DFT results

triclinic WSeBr [No. 2] / r2SCAN+rVV10 / formation energy -0.48 eV/atom
orthorhombic anhydrous zinc sulfate [No. 63] / r2SCAN meta-GGA / electronic permittivity by r2SCAN 2.93
monoclinic OsPS [No. 14] / TASK / calculated excess of the least direct gap over the band gap in TASK 0.41 eV
scheelite-type dysprosium orthoniobate / HSE06 hybrid DFT (remark: 4f levels left out) / calculated least direct gap 5.63 eV; vs expt.: DyNbO4 (C2/c): optical gap = 4.93 eV (from a fit with excitons, not a Tauc plot, at room temperature, by diffuse reflectance, on a powder)
cubic CaY2Te4 [No. 227] / r2SCAN meta-GGA / volume 38.5 Å³/atom
monoclinic bismuth tribromide [No. 12] / HSE06+D3 / volume 34.2 Å³/atom; vs expt.: volume = 36.37 Å³/atom (diffraction)
diamond (C) with 10^19.3 cm⁻³ of boron incorporated during growth at 1700 °C / HSE (25% exact exchange, 33% in cubic BN) defect energies in mass action / log10 of the holes per cm³ 17.57 / supersaturation -0.371 eV
YCu2O2Cl [Cmmm] / r2SCAN meta-GGA / net magnetic moment 0.00 μB/atom
monoclinic La2OsSiAs [No. 12] / r2SCAN meta-GGA / volume 23.5 Å³/atom
Mg-doped GaP (2×10¹⁶ cm⁻³) under +0.6% strain / VASP (r2SCAN) (remark: the next with an even envelope) / splitting to the next level 33.3 meV
Rb4PtBi2 [C2/m] / r2SCAN+rVV10 / volume 38.8 Å³/atom
Y2Ti5N8 [P-1] / r2SCAN meta-GGA / net magnetic moment 0.00 μB/atom
Th2N2S [P-3m1] / HSE06 hybrid DFT / calculated least direct gap 2.61 eV
Ge with 25% Si, doped with 10^19.45 cm⁻³ Ga, grown at 900 °C / VASP (PBEsol with hybrid band edges) (remark: in holes, at the solubility limit) / log10 of the doping limit per cm³ 20.50
tetragonal ErCr4Ga4Al4 [No. 139] / r2SCAN meta-GGA / density 6.13 g/cm³ / energy above competing phases 32 meV/atom / states at Fermi level 0.26 per eV per atom
monoclinic LiPa9(001) [No. 12] / r2SCAN meta-GGA / surface energy 0.41 J/m2
cubic SrNi2 [No. 227] / DFT (PBE) / net magnetic moment 0.00 μB/atom
SnS, doped with 10^17.3 cm⁻³ Na, grown at 600 °C with anion share 1 / our DFT code (r2SCAN) / log10 of the holes per cm³ 20.24 / log10 of the compensating charge per cm³ 14.18 / supersaturation -0.706 eV
rhombohedral Co2NiCu [No. 166] / r2SCAN meta-GGA (remark: the magnetic order is undecided) / largest atomic moment 1.97 μB / magnetisation 0.00 T / size of the spin polarisation at Fermi level 0.0 % / lead of parallel spins over the best other order 0.0 meV per magnetic atom
rhombohedral BiAlO3 [No. 148] / r2SCAN+D4 / formation energy -2.31 eV/atom
rhombohedral ZnAl2Rh2O7 [No. 160] / r2SCAN meta-GGA / shear modulus 86 GPa / Young's modulus 229 GPa
rhombohedral PbCuI3 [No. 160] / r2SCAN+rVV10 / volume 35.7 Å³/atom
Ga2UO6 [P-31m] / r2SCAN+rVV10 / net magnetic moment 0.00 μB/atom
Al3Sc alloyed with 3.7% Hf occupying Sc sites / DFT (PBE) / antiphase boundary energy on the glide plane 510 mJ/m² / antiphase boundary energy on the cross-slip plane 310 mJ/m² / change of the lattice constant by the solute -0.114 % / site-exchange energy 3.28 eV